Calculated properties

r²SCAN gives Ag₁₅In₄Sb (#123) an antimony electric field gradient (V_zz) of 4.19 ×10²¹ V/m², an asymmetry parameter of the electric field gradient at Sb of 0.00, a magnitude of the Sb quadrupole coupling constant of 55.0 MHz and a max. NQR freq. (Sb) of 16.5 MHz.
r²SCAN gives Hf₂MoGa₅ (#139) a hafnium electric field gradient (V_zz) of -18.6 ×10²¹ V/m², an asymmetry parameter of the electric field gradient at Hf of 0.02, a magnitude of the Hf quadrupole coupling constant of 1517 MHz, a max. NQR freq. (Hf) of 325 MHz, a molybdenum electric field gradient (V_zz) of 7.18 ×10²¹ V/m² and an asymmetry parameter of the electric field gradient at Mo of 0.00.
r²SCAN predicts that Mg₄Pd₃Zn (#123) has a zinc electric field gradient (V_zz) of 0.41 ×10²¹ V/m², an asymmetry parameter of the electric field gradient at Zn of 0.00, a magnitude of the Zn quadrupole coupling constant of 1.20 MHz and a max. NQR freq. (Zn) of 0.360 MHz.
r²SCAN gives SrMnOSe (#11) a selenium electric field gradient (V_zz) of -5.58 ×10²¹ V/m² and an asymmetry parameter of the electric field gradient at Se of 0.07.
r²SCAN predicts that Ra2MoO3F4 (Cc) has a molybdenum electric field gradient (V_zz) of 5.74 ×10²¹ V/m², an asymmetry parameter of the electric field gradient at Mo of 0.16, a magnitude of the Mo quadrupole coupling constant of 3.06 MHz and a max. NQR freq. (Mo) of 0.912 MHz.
r²SCAN gives strontium tin oxide (#74) a strontium electric field gradient (V_zz) of -4.24 ×10²¹ V/m², an asymmetry parameter of the electric field gradient at Sr of 0.47, a magnitude of the Sr quadrupole coupling constant of 31.2 MHz, a max. NQR freq. (Sr) of 5.11 MHz, a tin electric field gradient (V_zz) of 0.92 ×10²¹ V/m² and an asymmetry parameter of the electric field gradient at Sn of 0.67. Measurements on SrSnO3 (Pnma) find a field gradient asymmetry of 0.73 (for Sr, by nuclear magnetic resonance) and a quadrupole coupling of 31.6 MHz (for Sr, for ⁸⁷Sr, by nuclear magnetic resonance).
r2SCAN+rVV10 gives B₁₈H₁₆S₂ (#14) a sulfur electric field gradient (V_zz) of -3.25 ×10²¹ V/m², an asymmetry parameter of the electric field gradient at S of 0.20, a magnitude of the S quadrupole coupling constant of 5.46 MHz and a max. NQR freq. (S) of 2.75 MHz.
r2SCAN+rVV10 predicts that CsPaH₂Cl₈ (#2) has a cesium electric field gradient (V_zz) of -2.10 ×10²¹ V/m², an asymmetry parameter of the electric field gradient at Cs of 0.39, a magnitude of the Cs quadrupole coupling constant of 0.174 MHz, a max. NQR freq. (Cs) of 0.037 MHz, a protactinium electric field gradient (V_zz) of -5.32 ×10²¹ V/m² and an asymmetry parameter of the electric field gradient at Pa of 0.68.
r2SCAN+rVV10 predicts that K₂MnP₂S₆ (#14) has a potassium electric field gradient (V_zz) of -1.10 ×10²¹ V/m², an asymmetry parameter of the electric field gradient at K of 0.31, a magnitude of the K quadrupole coupling constant of 1.61 MHz, a max. NQR freq. (K) of 0.816 MHz, a manganese electric field gradient (V_zz) of 1.97 ×10²¹ V/m² and an asymmetry parameter of the electric field gradient at Mn of 0.16.
r²SCAN gives RuSi (Pnma) a ruthenium electric field gradient (V_zz) of 5.91 ×10²¹ V/m², an asymmetry parameter of the electric field gradient at Ru of 0.62, a magnitude of the Ru quadrupole coupling constant of 65.7 MHz, a max. NQR freq. (Ru) of 18.5 MHz, a silicon electric field gradient (V_zz) of -3.58 ×10²¹ V/m² and an asymmetry parameter of the electric field gradient at Si of 0.93.
r2SCAN+rVV10 gives Y₆Sb₂Te₃Se (#12) an antimony electric field gradient (V_zz) of -1.45 ×10²¹ V/m², an asymmetry parameter of the electric field gradient at Sb of 0.99, a magnitude of the Sb quadrupole coupling constant of 19.0 MHz, a max. NQR freq. (Sb) of 5.04 MHz, a selenium electric field gradient (V_zz) of -2.58 ×10²¹ V/m² and an asymmetry parameter of the electric field gradient at Se of 0.47.
r²SCAN gives Sc2Fe3Co (R-3m) a cobalt electric field gradient (V_zz) of -5.48 ×10²¹ V/m², an asymmetry parameter of the electric field gradient at Co of 0.00, a magnitude of the Co quadrupole coupling constant of 55.7 MHz and a max. NQR freq. (Co) of 11.9 MHz.